First-principles data

Compound & Space group & System & experiment & Theory & Remark & Enthalpy of formation [eV/atom] \\
\hline
Ta$_2$NbCo$_8$Al & C2/m & - & - & DFT-r2SCAN & doubtful: it includes the strain energy of another functional's geometry & -0.1 \\
W$_2$MoS$_5$Se & Cm & 2D sheet, 1L nanosheet & - & PBE+D3(BJ) & - & -0.8 \\
1T-tantalum disulfide & P$\bar{3}$m1 & - & TaS2 (P63/mmc): formation enthalpy -354 kJ/mol (powder, Kubaschewski's thermochemical tables) & DFT (LDA) & doubtful: it includes the strain energy of another functional's geometry & -1.2 \\
Mg$_3$Cd$_3$SeTe$_5$ & P3m1 & - & - & DFT-PBE & - & -0.7 \\
Pb$_2$LaNbS$_3$O$_3$ & Pmm2 & - & - & DFT-PBE & doubtful: it includes the strain energy of another functional's geometry & -1.6 \\
CsTlSnCl$_6$ & F$\bar{4}$3m & - & - & DFT-PBEsol & - & -1.3 \\
Na$_2$LiGaAs$_2$ & Cmce & - & - & BLYP+D3 & doubtful: it includes the strain energy of another functional's geometry & -0.7 \\
ZrTaMoWSi$_8$ & P2 & - & - & DFT-PBE & doubtful: it includes the strain energy of another functional's geometry & -0.4 \\
TiSi$_3$C$_4$ & P3m1 & - & - & DFT-PBEsol & - & -0.2 \\
InGaNSb & R3m & - & - & r2SCAN+D3(BJ) & doubtful: it includes the strain energy of another functional's geometry & 0.0 \\
Ca4Zr4S7O5 & P1 & - & - & SevenNet-l3i5 (machine-learned potential) & - & -2.3 \\
Ni$_2$Cu$_5$ & C2/m & - & - & DFT-r2SCAN & - & 0.0 \\